* tetragonal Ge₂K₄PbSn (space group I4̄, tetragonal): hybrid DFT (HSE06) calculated energy band gap 1.2 eV
* MgHf2N3 (space group Pnma): DFT (r2SCAN) calculated energy band gap 0.0 eV
* orthorhombic GeSr₄Te₂ (space group Pbam, orthorhombic): r2SCAN+rVV10 calculated energy band gap 0.8 eV
* tetragonal Ag₂GaInTe₄ (space group I4̄, tetragonal): HSE06+D3 calculated energy band gap 1.3 eV [lab value: AgGa0.5In0.5Te2 (alloy, I-42d): band gap = 1.14 eV (film, optical absorption)]
* monoclinic Al₂KNaS₂Te₂ (space group C2/c, monoclinic): hybrid DFT (HSE06) calculated energy band gap 3.4 eV
* trigonal CuNiTe₂ (space group P3̄m1, trigonal): DFT (r2SCAN) calculated energy band gap 0.0 eV
* monoclinic N₄O₄ (space group P2₁/c, monoclinic): hybrid DFT (HSE06) calculated energy band gap 4.6 eV
* Bi16HgZr15O56 (space group P1): hybrid DFT (HSE06) calculated energy band gap 1.4 eV
* rhombohedral Ba₃Ca₅Te₈ (space group R3̄m, rhombohedral): hybrid DFT (HSE06) calculated energy band gap 2.1 eV
* monoclinic As₂Ga₄O₉ (space group P2/m, monoclinic): HSEsol calculated energy band gap 4.2 eV
* Li2ZnSe2 (space group P-4m2): r2SCAN+rVV10 calculated energy band gap 2.4 eV
* triclinic Ca₂Hf₃O₈ (space group P1̄, triclinic): hybrid DFT (HSE06) calculated energy band gap 5.6 eV
* monoclinic Ge₈Hf₇ (space group P2₁, monoclinic): DFT-PBEsol calculated energy band gap 0.0 eV
* monoclinic InO₆RuSr₂ (space group P2₁/c, monoclinic): hybrid DFT (HSE06) calculated energy band gap 2.6 eV
* orthorhombic Li₃NbSe₄ (space group Pna2₁, orthorhombic): hybrid DFT (HSE06) calculated energy band gap 2.6 eV
* triclinic CsSbSe₂ (space group P1̄, triclinic): hybrid DFT (HSE06) calculated energy band gap 2.3 eV
* LaLu3Cr6O24 (space group C2): hybrid DFT (HSE06) calculated energy band gap 3.4 eV
* Al23Ge6RuO48 (space group Pm): hybrid DFT (HSE06) calculated energy band gap 3.0 eV
* tetragonal GaLiPd₂ (space group P4/mmm, tetragonal): DFT (r2SCAN) calculated energy band gap 0.0 eV
* orthorhombic Ni₅Sc₃Sn₅Zr₂ (space group Imm2, orthorhombic): DFT (r2SCAN) calculated energy band gap 0.0 eV
* triclinic Ag₇As₁₆BeCdIn₂₃Se₁₆ (space group P1, triclinic): HSEsol calculated energy band gap 0.5 eV
* triclinic O₁₂Rh₅Ru₂ (space group P1̄, triclinic): DFT (r2SCAN) calculated energy band gap 0.0 eV
* 2H delafossite AgAlO₂: an optimally tuned hybrid with spin-orbit coupling calculated energy band gap 3.6 eV [lab value: AgAlO2 (orthorhombic β, Pna21): band gap = 2.95 eV]
* trigonal Br₆HfMg (space group P3̄1c, trigonal): hybrid DFT (HSE06) calculated energy band gap 4.3 eV